Sc3Pb7 (space group Cmmm)
functional: PET-OMat-S (machine-learned potential)
softest optical mode frequency at q = 0 (negative if unstable): 20.35 1/cm

ZnBi2Te (space group R3m), on the lattice of ZnSb2Te
functional: PBEsol+D3
compression modulus: 58 GPa

Cu4As6N12O (space group I-43m), pressurized to 9 GPa
functional: r²SCAN
maximum local spin moment: 0.555 Bohr magnetons

V2Au (space group C2/m), -0.5% isotropic strain within the (100) plane
functional: GGA-PBEsol
cell volume per atom: 14.2 A^3/atom

Ca2ZnSO6 (space group R-3)
functional: MACE-MPA-0 (machine-learned potential)
remark: without LO-TO splitting
maximum zone-center phonon frequency (no LO-TO splitting): 707 1/cm

In7GaSb5As3 (space group P3m1)
functional: r²SCAN
formation enthalpy: -0.24 eV atom⁻¹

gallium oxide (space group Pbcn)
functional: r²SCAN
cell volume per atom: 9.5 A^3/atom
experiment: Ga2O3 (C2/m): volume = 10.44 Å³/atom (273 K, diffraction)

Mg2Ta2O7 (space group Fd-3m)
functional: vdW-DF2
softest optical mode frequency at q = 0 (negative if unstable): -139.6 1/cm

ScMn2B6 (space group Immm)
functional: SevenNet-l3i5 (machine-learned potential)
remark: without LO-TO splitting
maximum zone-center phonon frequency (no LO-TO splitting): 1001 1/cm

MnFe2 (space group Fmmm)
functional: r²SCAN
DOS within ~0.2 eV of E_F: 0.785 states/eV per atom
⟨v_F⟩: 3.613 10⁵ m/s
spin polarization around the Fermi energy: 48.62 %
maximum local spin moment: 2.410 Bohr magnetons

Sc5AsSe4 (space group Immm)
functional: HSE06
theoretical energy gap: 0.00 eV

SeOH2 (space group Pca2_1)
functional: HSE06+D3
theoretical smallest valence-to-conduction band gap at the same k-point: 3.490 eV
directionally averaged hole effective mass (harmonic mean): 1.922 mₑ

YGe2TaO8 (space group I-4m2)
functional: CHGNet 0.3.0 (machine-learned potential)
cell volume per atom: 12.3 A^3/atom

RuPd8 (space group I4/mmm)
functional: PET-OMat-S (machine-learned potential)
compression modulus: 150 GPa

Ni3In2Te2 (space group C2/m)
functional: LDA
DOS within ~0.2 eV of E_F: 0.483 states/eV per atom

InGaAl2P2SbAs (space group Cm), -2% isotropic strain within the (010) plane
functional: PBE0
theoretical smallest valence-to-conduction band gap at the same k-point: 1.430 eV